r2SCAN predicts that the (10-10) facet of NiAs-type TiS (11.0 Å thick layer) has an E_vac − E_F of 3.97 eV.
PBEsol predicts that a (110) film of SnTiS4 (~8 Å thick, indexed on the ordered crystal's axes, outermost S replaced by Te) has an E_vac − E_F of 5.44 eV.
r2SCAN gives the (110) facet of MoGeSi [C2/m] (6.0 Å thick layer) an E_vac − E_F of 4.96 eV.
HSE06 predicts that Br substituting for Se (site 1 of 4) in a sheet of Sb3GaSe4Te2 (1 in 8) (remark: doubtful) has an E_vac − E_F of 4.38 eV.
PBEsol gives the (101) surface of Pt3Al [I4/mcm] (6.7 Å film) an E_vac − E_F of 5.24 eV.
PBE gives a (11-20) film of CuAl (~8 Å thick ({110} of the parent cubic lattice), outermost Cu replaced by Pt) an E_vac − E_F of 4.61 eV.
LDA predicts that the (100) surface of TiSe [Pnma] (12.8 Å film) has an E_vac − E_F of 4.97 eV.
PBE gives the (11-20) facet of PdPtSi4 [R-3m] (4.4 Å thick layer) an E_vac − E_F of 4.58 eV.
r2SCAN+rVV10 predicts that a sheet of 2H graphite (C) (3 layers thick) (remark: doubtful) has an E_vac − E_F of 4.38 eV. In experiments on C (graphene monolayer, P63/mmc), the work function is 4.4 eV (monolayer, UPS).
PBEsol gives a (11-20) film of MoP (roughly 10 Å in thickness, outermost P sites occupied by Sb) an E_vac − E_F of 4.67 eV.
r2SCAN predicts that the (001) facet of β-Yb (16.1 Å thick layer) has an E_vac − E_F of 2.59 eV. When Yb (Fm-3m) is measured, the work function is 2.6 eV.
r2SCAN+SOC predicts that the (001) facet of NaCl-type InTe (9.4 Å thick layer) has an E_vac − E_F of 4.44 eV.
PBE gives the (010) surface of VO2 [Pnma] (7.7 Å film) an E_vac − E_F of 4.76 eV. When VO2 (P21/c) is measured, the work function is 4.81 eV.
LDA gives the (100) surface of Ag2CuSn [Pmn21] (6.9 Å film) an E_vac − E_F of 4.85 eV.
PBE gives the (100) facet of NiSi2 [I4/mcm] (8.2 Å thick layer) an E_vac − E_F of 5.00 eV. As measured, NiSi2 (Fm-3m) has a work function of 5.03 eV.
PBEsol predicts that the (110) facet of NiCoGeSi [Pmm2] (8.9 Å thick layer) has an E_vac − E_F of 4.87 eV.
PBE predicts that the (11-20) surface of PtCuSn2 [P-3m1] (4.1 Å film) has an E_vac − E_F of 4.12 eV.
r2SCAN+D3(BJ)+SOC gives a sheet of NbW2S4Se2 [Cm] (2 layers thick) an E_vac − E_F of 5.76 eV.
PBEsol gives the (100) facet of Ti4CN [I-4m2] (6.2 Å thick layer) an E_vac − E_F of 3.56 eV.
PBEsol gives a sheet of BiSbTa2Se8 an E_vac − E_F of 5.44 eV.
PBEsol predicts that the (110) facet of half-Heusler SnCuMg (10.9 Å thick layer) has an E_vac − E_F of 4.27 eV.
LAK predicts that Sb substituting for W (next to 6 Se) in a sheet of W4Se7S (25% Sb) (remark: doubtful) has an E_vac − E_F of 5.04 eV.
PBE gives the (001) surface of rock-salt AlAs [Fm-3m] (13.3 Å film) an E_vac − E_F of 4.69 eV.
PBEsol gives the (110) surface of NiCuAl2 [P4/mmm] (8.2 Å film) an E_vac − E_F of 4.78 eV.